Computed values

In experiments on SnO (P4/nmm), the volume is 18.13 Å³/atom (296 K, diffraction). We ran rev-vdW-DF2 on tin oxide (SnO) (Pbcm, orthorhombic) and found that its volume per atom is 18.2 Å3/atom.

We ran HSE06@PBE on a sheet of Mo2SSe3 (P21/m) (2 layers) and found that its ionisation energy is 5.55 eV.